First-principles data

According to LDA, Mo<sub>2</sub>S<sub>3</sub>Se (P-3m1, #164) has a V/N of 18 A^3/atom.
According to SevenNet-l3i5 (machine-learned potential), GeSn<sub>4</sub>S<sub>2</sub>Te<sub>3</sub> (I4mm, #107) (at 0.5 GPa) has a V/N of 29 A^3/atom.
According to PBE, Pt2PdSi (Pmc21) (remark: doubtful: the cell's symmetry or starting geometry may have kept it from a lower structure) has a V/N of 15 A^3/atom.
In experiments on BaSi (Cmcm), the volume is 30.97 Å³/atom (diffraction). According to PBEsol, BaSi (Cmcm, #63) has a V/N of 30 A^3/atom.
According to PET-OMat-S (machine-learned potential), VW<sub>4</sub>Ge<sub>3</sub>Si<sub>7</sub> (Cm, #8) has a V/N of 14 A^3/atom.
At the RPBE level, Ca<sub>2</sub>ScMnBi<sub>4</sub> (P-4m2, #115) shows a V/N of 31 A^3/atom.
According to PBE, L21 Ni<sub>2</sub>MnSi has a V/N of 12 A^3/atom.
At the PBEsol level, Pb<sub>2</sub>ZrNbO<sub>6</sub> (Fm-3m, #225) shows a V/N of 14 A^3/atom.
According to PBEsol, Cs2SeBr6 (Fm-3m) (+2.4% uniaxial strain along [111]) has a V/N of 34 A^3/atom.
According to PBEsol, YSc<sub>2</sub>InN<sub>4</sub> (P2/m, #10) (+1% strain applied along the [001] axis) has a V/N of 12 A^3/atom.
At the MACE-MPA-0 (machine-learned potential) level, Fe5Rh4Ir (P4/m) shows a V/N of 14 A^3/atom.
At the PET-OMat-S (machine-learned potential) level, Ga<sub>2</sub>NP (P3m1, #156) shows a V/N of 16 A^3/atom.
According to PBEsol, SrAl<sub>2</sub>TiO<sub>6</sub> (R32, #155) has a V/N of 10 A^3/atom.
In experiments on unstrained NiAs2 (Pnnm), the volume is 16.29 Å³/atom (diffraction). At the PBEsol level, NiAs2 (Fm-3m) (+1% uniaxial strain along [110]) shows a V/N of 16 A^3/atom.
Experiment gives unstrained Na3AgS2 (Ibam) a volume of 23.06 Å³/atom (diffraction). According to SevenNet-l3i5 (machine-learned potential), Na<sub>3</sub>AgS<sub>2</sub> (Ibam, #72) (ε<sub>biax</sub> = -0.5% in the (001) plane) has a V/N of 24 A^3/atom.
According to PET-OMAD-S (machine-learned potential), Co<sub>3</sub>NiSi<sub>8</sub> (R-3m, #166) has a V/N of 13 A^3/atom.